First-principles data

Q: What does PBE give for FeSb (No. 194) (FM ordering)?
A: The density of states N(E) averaged over approximately EF ± 0.4 eV is 0.968 states/eV per atom, the spin polarization near the Fermi level is -41.66 % and the largest on-site spin moment is 1.376 Bohr magnetons.

Task: estimate the PBE+D3(BJ) result for PbCdSSe (No. 156) (with the lattice vectors of PbZnSSe).
Answer: nearest-neighbor distance averaged over all atoms 2.628 Å and average first-shell bond length around the Cd site 2.480 Å

Task: estimate the LAK result for Sr₂ScNbO₆ (No. 87) (-1.5% strain applied along the [100] axis).
Answer: computed direct gap Eg,dir 3.607 eV

Task: estimate the PBE result for Ni7Al2Si2 (P-6m2).
Answer: a 3.912 Å, unit cell dimension c 9.910 Å, volumetric mass density 6.585 g/cc and nearest-neighbor distance averaged over all atoms 2.346 Å

Q: What does PBE+D3(BJ) give for Mg₆CdZnO₈ (No. 12) (remark: doubtful: it includes the strain energy of another functional's geometry)?
A: The E_form is -2.4 eV/atom.

Task: estimate the PBE result for In2Sn5 (C2/m) (-1% uniaxial strain along [100]).
Answer: d_max from In to its first coordination shell 3.879 Å

Q: What does PBEsol give for delafossite CuRhO2 (R-3m) (-0.8% uniaxial strain along [1-100])?
A: The strain energy per atom is 0.458 meV atom⁻¹ and the axial stress under uniaxial loading (tensile positive) is -1.145 GPa.

Task: estimate the AM05 result for LaPb₃ (No. 221) (with the lattice vectors of LaSn₃).
Answer: softest optical mode frequency at q = 0 (negative if unstable) 73.02 cm^-1

Task: estimate the optB88-vdW result for CuAl2SiO6 (P-3m1).
Answer: density of states N(E) averaged over approximately EF ± 0.2 eV 0.299 states/eV per atom, spin polarization near the Fermi level -96.05 % and largest on-site spin moment 0.617 Bohr magnetons

Task: estimate the revTPSS result for FeCoPtNi (No. 47) (under biaxial strain of -1.6% in the (010) plane).
Answer: net spin moment 1.4 μB per atom
Measurements on unstrained FeCoPtNi (alloy, Fm-3m) find a saturation moment per atom of 1.452 μB (50 K, isothermal magnetization).

Task: estimate the PBE result for TaNiSi (No. 216).
Answer: softest optical mode frequency at q = 0 (negative if unstable) 229.0 cm^-1

Task: estimate the LDA result for rutile GeO₂ (No. 136) (+1.5% strain applied along the [110] axis).
Answer: computed direct gap Eg,dir 1.048 eV
Experiment gives unstrained GeO2 (rutile, P42/mnm) a band gap of 4.68 eV.

Q: What does PBE give for Sn₂OF₅ (No. 12)?
A: The computed band gap Eg is 1.9 eV.

Q: What does HSE06 give for Cr₂TiS₄ (No. 12) (-2% strain applied along the [001] axis)?
A: The computed band gap Eg is 0.0 eV.

Task: estimate the PBEsol result for Ga₅P₂As₃ (No. 160) (+1.5% strain applied along the [11-20] axis).
Answer: conduction-band effective mass 0.06 m0

Task: estimate the WC result for PtPd₂Co₃Si₃ (No. 38) (remark: doubtful: it includes the strain energy of another functional's geometry).
Answer: E_form -0.5 eV/atom

Task: estimate the PBEsol result for Hf₂RuNi (No. 123) (under biaxial strain of +1% in the (001) plane) (remark: doubtful).
Answer: strain energy per atom 2.956 meV atom⁻¹

Task: estimate the PBE+U result for CsHgNiF₆ (No. 74).
Answer: computed band gap on the k-point mesh, which may exceed the true gap (0 if below 0.1 eV) 1.92 eV

Q: What does GFN1-xTB (tight binding) give for Ga₅P₂As₂Sb (No. 160)?
A: The G_VRH is 24.97 GPa, the polycrystalline Young's modulus (Hill) is 65.86 GPa, the polycrystalline Poisson's ratio ν (Hill average) is 0.319, the estimated Vickers hardness (empirical correlation) is 3.770 GPa, the longitudinal acoustic velocity (polycrystalline average) is 4.489 km/s and the isotropic aggregate VS is 2.314 km/s.

Q: What does r²SCAN give for In₆NP₃Sb₂ (No. 156) (-0.8% strain applied along the [1-100] axis)?
A: The strain energy per atom is 0.326 meV atom⁻¹ and the axial stress under uniaxial loading (tensile positive) is -0.491 GPa.

Task: estimate the PBEsol result for anatase-type ZrO2 (I41/amd) (+0.5% uniaxial strain along [001]).
Answer: mean lateral strain ε_lat -0.163 %

Q: What does PET-OMat-S (machine-learned potential) give for wurtzite InN (+3% [0001] uniaxial strain, lateral dimensions fixed)?
A: The softest optical mode frequency at q = 0 (negative if unstable) is 83.74 cm^-1.

Q: What does AM05 give for In2Ni3Sn2 (C2/m)?
A: The density of states N(E) averaged over approximately EF ± 0.2 eV is 0.573 states/eV per atom.

Q: What does revPBE give for Fe2Co3Pt (Cmmm) (remark: doubtful: it includes the strain energy of another functional's geometry)?
A: The E_form is 0.0 eV/atom.